Calculated properties

crystal & symmetry & case & theory & result & expt. \\
\hline
MgSiP$_2$ & No. 33 & - & r2SCAN meta-GGA & minimum site-exchange energy of two unlike atoms 1.83 eV & - \\
LaPt3Se4 & Pm-3n & (211) surface & DFT-LDA & work function 4.82 eV & - \\
Sr$_6$Sn$_2$O & No. 14 & - & HSE06 hybrid DFT & calculated E$_g$^dir 0.70 eV; calculated energy gap including spin-orbit interaction 0.47 eV & - \\
1T-TaSe$_2$ & - & - & r2SCAN meta-GGA & atomic volume 23.2 Å³/atom & TaSe2 (P63/mmc): volume = 21.67 Å³/atom (diffraction) \\
AlVO$_3$ & No. 148 & (10$\bar{1}$4) slab & r2SCAN meta-GGA & γ$_{surf}$ 1.67 J/m2 & - \\
WO$_3$ & No. 185 & - & r2SCAN+U & net spin moment 0.00 μB per atom & - \\
EuBi$_{10}$HfGe$_{12}$Te$_{36}$ & No. 5 & - & r2SCAN+rVV10 & E$_{form}$ -0.27 eV per atom & - \\
La2Pt6Si & R-3m & - & DFT-LDA & atomic volume 17.9 Å³/atom & - \\
SiPSe & P21 & - & r2SCAN+rVV10 & calculated E$_g$^dir 2.35 eV & - \\
NaSr$_3$GaAs$_2$Te$_2$ & No. 14 & - & r2SCANh & calculated E$_g$^dir 1.96 eV; calculated energy gap including spin-orbit interaction 1.83 eV; mass density 4.59 g cm⁻³; energy above the lowest-energy combination of other phases 31 meV atom⁻¹ & - \\
Mg$_2$CdN$_2$ & No. 166 & - & r2SCAN+rVV10 & atomic volume 14.6 Å³/atom & - \\
Sc$_2$HfCo$_4$Ge$_2$Si$_2$ & No. 71 & - & r2SCAN meta-GGA & mass density 7.45 g cm⁻³; energy above the lowest-energy combination of other phases 40 meV atom⁻¹; cohesive energy per atom 5.23 eV per atom; density of states at the Fermi energy 0.54 per eV per atom & - \\
Cu2S & Fm-3m & - & r2SCAN meta-GGA & net spin moment 0.00 μB per atom & - \\
Mg$_2$Ni$_{12}$P$_7$ & No. 174 & - & r2SCAN meta-GGA & modulus of rigidity (G) 45 GPa; Young's modulus E 125 GPa & - \\
Nb$_3$GaSi$_5$ & No. 152 & - & r2SCAN meta-GGA & modulus of rigidity (G) 141 GPa; Young's modulus E 335 GPa & - \\
Ba$_2$CaO$_2$F$_2$ & No. 139 & - & r2SCAN meta-GGA & net spin moment 0.00 μB per atom & - \\
Cs$_2$CrO$_4$ & No. 62 & - & r2SCAN meta-GGA & E$_{form}$ -2.17 eV per atom & formation enthalpy = -341.45 kcal/mol, or -2.1152 eV/atom (298.15 K, solution calorimetry) \\
Zr15WN16 & Cmmm & - & r2SCAN meta-GGA & net spin moment 0.00 μB per atom & - \\
Y$_5$Co$_4$Ga$_3$ & No. 6 & - & r2SCAN meta-GGA & maximum local magnetic moment 1.47 μ_B; magnetization 0.01 T; magnitude of the spin polarisation of the Fermi-level density of states 14 % & - \\
GeSiB$_5$ & No. 14 & (021) slab & r2SCAN meta-GGA & γ$_{surf}$ 2.44 J/m2 & - \\
LiTb$_4$Ni & No. 36 & (010) slab & r2SCAN meta-GGA & γ$_{surf}$ 0.87 J/m2 & - \\
Fe$_2$O$_3$ & No. 12 & (20$\bar{3}$) slab & r2SCAN meta-GGA & γ$_{surf}$ 1.09 J/m2 & Fe2O3 (haematite, R-3c): mean surface energy = 1.357 J/m² (surface free energy in vacuo) \\
Lu$_2$Y$_5$Ni$_2$ & No. 15 & - & r2SCAN+rVV10 & mass density 6.39 g cm⁻³; energy above the lowest-energy combination of other phases 15 meV atom⁻¹; cohesive energy per atom 4.70 eV per atom; density of states at the Fermi energy 0.92 per eV per atom & - \\
LaBiSc2O6 & Pmc21 & - & HSE06 hybrid DFT & E$_{form}$ -3.02 eV per atom & - \\